First-principles data

compound	symmetry	case	theory	remark	result	measured
CTe2 (carbon ditelluride)	Pnma	-	DD-PBE0+SOC	-	computed min. direct gap 1.595 eV	-
LiICl2	P63/mmc	at 0.5 GPa	HSE	-	computed min. direct gap 2.007 eV; orientationally averaged effective hole mass (harmonic average) 0.901 m0; median ħω of optical transitions 9.057 eV	-
In2Ga2Te5Se	P1	-	r²SCAN	-	computed min. direct gap 0.958 eV	-
Ag5FCl4	I4/mmm	-	optB86b-vdW	-	computed min. direct gap 1.139 eV	-
C7H8N4S	P21	at 2 gigapascals	evGW@r²SCAN	-	computed min. direct gap 5.440 eV	-
Ga5P3As2	C2	under +1.12% shear between [010] and [001]	GGA-PBEsol	-	computed min. direct gap 1.207 eV	GaP0.6As0.4 (alloy, F-43m): smallest direct gap 2.16 eV (polycrystal, 1e+17 carriers per cm³, 300 K, electroreflectance)
C4H8N2O3	P21	at 3 gigapascals	HSE06+D3	-	computed min. direct gap 6.181 eV; orientationally averaged effective hole mass (harmonic average) 1.916 m0	-
Nb2MoWS6Se2	P1	-1% biaxial strain in the (001) plane	HSE06+D3(BJ)	doubtful	computed min. direct gap 0.454 eV	-
Ba2MgHgO4	P2/m	-	M06	-	computed min. direct gap 3.951 eV	-
W2SO5	P4mm	under +1.2% shear between [001] and [110]	TM	doubtful: it relaxed to a cell whose proportions differ from the given one's by over 8%	computed min. direct gap 0.803 eV	-
Sc2YLa3O9	P3m1	lattice fixed to that of La3YLu2O9	HSE	-	computed min. direct gap 5.061 eV; orientationally averaged effective hole mass (harmonic average) 4.011 m0	-
CsPbInCl6	P312	-	mTASK	-	computed min. direct gap 5.125 eV	-
Mn2HfBa3O9	P-3m1	-	GGA-PBEsol	-	computed min. direct gap 1.418 eV	-
SnH3Cl	Cmc21	-	TASK	-	computed min. direct gap 6.492 eV	-
GaIn3Se3S	Cm	(100)-plane biaxial strain: +1%	HSE06+D3	-	computed min. direct gap 1.254 eV; strain energy per atom 1.541 meV/atom; direction-averaged in-plane stress σ_ip (positive for tension) 0.926 GPa	-
ZnWO4 (zinc tungstate)	P2/c	+2% biaxial (010) strain at constant perpendicular cell length	r²SCAN	-	computed min. direct gap 3.292 eV	-
C2H4As4	Cc	-	B3LYP	-	computed min. direct gap 2.896 eV	-
TiPb4Ba2O8	I4/mmm	-	HSE	-	computed min. direct gap 1.327 eV; median ħω of optical transitions 5.276 eV	-
ferroelectric perovskite cadmium titanate	Pna21	-	GGA-PBEsol	-	computed min. direct gap 2.414 eV	CdTiO3 (Pnma): band gap 2.8 eV (powder, diffuse reflectance)
ZnAs2F12	P-1	at 6 gigapascals	HSE06+D3(BJ)	-	computed min. direct gap 7.190 eV	-
Ga5InAl2As7Sb	Pm	-1% [001] uniaxial strain	HSE	-	computed min. direct gap 0.488 eV	-
Ag6AsPO8	R3	(10-10)-plane biaxial strain: -1.5%	LC-ωPBE	-	computed min. direct gap 7.262 eV	-
In5GaAs3Sb3	Pmm2	+1.2% [100] uniaxial strain	HSE	-	computed min. direct gap 0.175 eV	-
Ga3Cd3Si2SbO14	P321	-	GW (G₀W₀@r²SCAN)	-	computed min. direct gap 4.396 eV; median ħω of optical transitions 12.22 eV	-
Ba3Sc4O9	R-3	-3% biaxial strain in the (0001) plane	HSE	-	computed min. direct gap 5.208 eV	-
SnSc2CdO6	R3	lattice fixed to that of MgSc2SnO6	DD-RSH-CAM	-	computed min. direct gap 5.716 eV	-
C10H22Cl4Se2Sn	C2/c	-	r²SCANh	-	computed min. direct gap 3.978 eV	-
Li2RbBrCl2	Immm	+0.8% [010] uniaxial strain	N12-SX	-	computed min. direct gap 6.136 eV	-
SnTi2Ca2O8	C2/m	-3% [001] uniaxial strain	HSE	-	computed min. direct gap 4.898 eV; strain energy per atom 7.386 meV/atom; tension-positive uniaxial stress -5.999 GPa	-
C2H4FNS	P-1	at 2 gigapascals	CAM-B3LYP	-	computed min. direct gap 7.282 eV	-
KAgH3	I4/mmm	-	GW (G₀W₀@r²SCAN)	-	computed min. direct gap 1.144 eV	-
InGa7Te3Se5	P3m1	-3% biaxial strain in the (0001) plane	HSE06+D3	-	computed min. direct gap 0.957 eV; strain energy per atom 17.73 meV/atom; direction-averaged in-plane stress σ_ip (positive for tension) -3.476 GPa	-